hexagonal WMo$_{2}$VSe$_{8}$ in P-6m2, #187, (0001) in-plane biaxial strain of +1.5% | rVV10 | net magnetization: 0.1 μB per atom
hexagonal NiCu$_{9}$ in P-6m2, #187 | PBEsol | net magnetization: 0.0 μB per atom
Ru3Si in Fm-3m | r²SCAN | net magnetization: 0.7 μB per atom
Co in Fm-3m | LDA | net magnetization: 1.6 μB per atom; vs observed: saturation moment per atom 1.75 μB (fcc, 0 K)
cubic MnPtAgSn in F-43m, #216 | LDA | net magnetization: 1.0 μB per atom
orthorhombic MnCoPdNi in Pmm2, #25, (010) in-plane biaxial strain of -1% | PBE | net magnetization: 1.6 μB per atom
tetragonal RuFeAl$_{2}$ in P4/mmm, #123, under 6 GPa | PW91 (remark: doubtful) | net magnetization: 0.2 μB per atom
monoclinic Li$_{3}$BiCo$_{2}$O$_{6}$ in C2/m, #12 | r²SCAN | net magnetization: 0.0 μB per atom
tetragonal RuWO$_{5}$ in I4mm, #107 | PBE | net magnetization: 0.0 μB per atom
orthorhombic Hf$_{2}$CoNi$_{3}$Si$_{4}$ in C222, #21, (100) in-plane biaxial strain of -2.25%, no out-of-plane cell relaxation | PBE | net magnetization: 0.1 μB per atom
rhombohedral Cs$_{2}$LiCoF$_{6}$ in R-3m, #166 | HSE06 | net magnetization: 0.4 μB per atom
tetragonal LiMnAs in P4/nmm, #129, (001) in-plane biaxial strain of +0.5% | LDA | net magnetization: 0.0 μB per atom
cubic Pt$_{2}$MnGa in Fm-3m, #225, same cell size and shape as Co$_{2}$MnGa | WC | net magnetization: 0.9 μB per atom
rhombohedral Li$_{3}$Fe$_{3}$PdO$_{8}$ in R-3m, #166, (0001) in-plane biaxial strain of +1.6%, no out-of-plane cell relaxation | LDA | net magnetization: 0.9 μB per atom
hexagonal CrC$_{2}$ in P6/mmm, #191, same cell size and shape as CrB$_{2}$ | SCAN | net magnetization: 0.8 μB per atom
triclinic CuMnO$_{2}$ in P-1, #2 | mBJ | net magnetization: 0.0 μB per atom
MnNbP2 in P-3m1 | vdW-DF-cx | net magnetization: 0.5 μB per atom
monoclinic MoSn$_{2}$S$_{6}$ in C2/m, #12, (001) in-plane biaxial strain of -3.6%, no out-of-plane cell relaxation | HSE06 | net magnetization: 0.2 μB per atom
tetragonal FeNi$_{2}$Ge in P4/mmm, #123, (001) in-plane biaxial strain of +2%, no out-of-plane cell relaxation | LDA (remark: not the ground state) | net magnetization: 0.6 μB per atom
MoReS4 in P-6m2 | PBE | net magnetization: 0.1 μB per atom
Ca2RuCrO6 in P4/mmm | PBE+U | net magnetization: 0.0 μB per atom
MnNiP in Pnma | optB86b-vdW | net magnetization: 0.6 μB per atom
orthorhombic Sr$_{5}$Rh$_{10}$Co$_{4}$Si$_{10}$ in Fmmm, #69 | PBE | net magnetization: 0.0 μB per atom
orthorhombic CoFe in Pmm2, #25 | PBEsol | net magnetization: 2.2 μB per atom; vs observed: CoFe (Pm-3m): net moment 2.42 μB/atom (at room temperature, by vibrating sample magnetometry, on an annealed powder)